Simulation summary

LuNiAs (space group P6₃/mmc)
functional: PBEsol+U
cell volume per atom: 16.8 Å^3/atom

VW (space group Pm-3m)
functional: DFT (PBEsol)
cell volume per atom: 14.2 Å^3/atom

PdAuIn₂ (space group P3̄m1)
functional: DFT (r2SCAN)
cell volume per atom: 21.2 Å^3/atom

MgCdCu₄O₆ (space group Pmm2)
functional: DFT-LDA
cell volume per atom: 10.1 Å^3/atom

In₃GaAs₃Sb (space group R3m)
functional: DFT (PBEsol)
cell volume per atom: 28.3 Å^3/atom

Mg₂CdTe₃ (space group Cmc2₁)
functional: vdW-DF3-opt1
cell volume per atom: 33.9 Å^3/atom

Ta (space group Im-3m), +2% uniaxial strain along [001]
functional: EAM (force field)
cell volume per atom: 18.1 Å^3/atom
experimental value: unstrained Ta (Im-3m): volume = 18.01 Å³/atom (diffraction)

LiAgB₂Se₄ (space group I4̄)
functional: DFT (PBEsol)
cell volume per atom: 18.0 Å^3/atom